{"formula": "PdAu12In6", "sg": "R-3", "xc": "r2SCAN+SOC", "density of states within about 0.4 eV of the Fermi level [states/eV per atom]": 0.278}
{"formula": "Ca2Ag5Zn2", "sg": "P4/mmm", "case": "Ga_Zn, 1 of 8 replaced", "xc": "r²SCAN", "lattice constant a [Å]": 4.357, "lattice constant c [Å]": 9.574, "mean distance from the doped site to its 5 nearest neighbours [Å]": 2.584, "change in volume per atom [%]": 0.197}
{"formula": "Ta2Pt3S2Se8", "sg": "P-1", "xc": "r2SCAN+D3(BJ)", "lattice constant a [Å]": 3.583, "lattice constant b [Å]": 8.366, "lattice constant c [Å]": 11.26}
{"formula": "FeAlF6", "sg": "R-3", "case": "Fe_Al^{0}, supercell of 32 atoms", "xc": "mBEEF", "net spin moment of the cell [μB]": 25, "largest spin moment on one atom [μB]": 4.347}
{"formula": "Y6GaAs2Se3", "sg": "C2/m", "case": "As_Se^{0} (site 1 of 2), pure-element reservoirs, 36-atom supercell", "xc": "PET-OMat-S (machine-learned potential)", "defect formation energy [eV]": 0.68}
{"formula": "Ga2AsSb", "sg": "Pmn21", "case": "Al substituting for Ga (site 3 of 4), 1 in 16", "xc": "r²SCAN", "substitution energy [eV]": -0.18}
{"formula": "(100) Sc4SiPS2 surface", "sg": "I-4m2", "case": "slab thickness = 7.9 Å", "xc": "GGA-PBEsol", "surface energy [J/m²]": 0.84}
{"formula": "Ag3Al", "sg": "C2/m", "case": "Cd_Al, 1 of 8 replaced", "xc": "SevenNet-l3i5 (machine-learned potential)", "substitution energy [eV]": -0.02}
{"formula": "PtCu2", "case": "(001) surface slab, thickness ≈ 11 Å, Fe substituted for the outermost Cu", "xc": "GGA-PBEsol", "work function [eV]": 5.04}
{"formula": "(10-10) CaCu2Si surface", "sg": "R-3m", "case": "slab thickness = 3.5 Å", "xc": "HSE", "remark": "doubtful: it includes the strain energy of another functional's geometry", "surface energy [J/m²]": 1.19}
{"formula": "Cu3VS3Te", "sg": "R3m", "case": "As substituting for Te, 1 in 4", "xc": "HSE", "remark": "doubtful: it includes the strain energy of another functional's geometry", "substitution energy [eV]": 1.46}
{"formula": "delafossite AgInO2", "sg": "R-3m", "case": "Sb substituting for In, 7.69% Sb", "xc": "DD-PBE0", "computed widest gap near the Fermi level [eV]": 0.873, "lab value": "undoped AgInO2 (3-layer polytype, R-3m): band gap = 2.05 eV (powder, diffuse reflectance)"}
{"formula": "(11-20) CrZrCN surface", "sg": "R3m", "case": "slab thickness = 6.3 Å", "xc": "GGA-PBEsol", "remark": "not the ground state", "net moment [μB per atom]": 0.22}
{"formula": "ordered Zr0.75Ti0.25As", "sg": "P3m1", "xc": "GGA-PBEsol", "lowest optical phonon at the zone centre (negative if imaginary) [cm⁻¹]": 99.83}
{"formula": "ordered In0.25Ga0.75As0.25Sb0.75", "sg": "Amm2", "xc": "DFT-LDA", "computed band gap [eV]": 0.00}
{"formula": "(10-10) Nb2RhAl3 surface", "sg": "P63/mmc", "case": "slab thickness = 13.5 Å", "xc": "r2SCAN+SOC", "computed band gap [eV]": 0.00}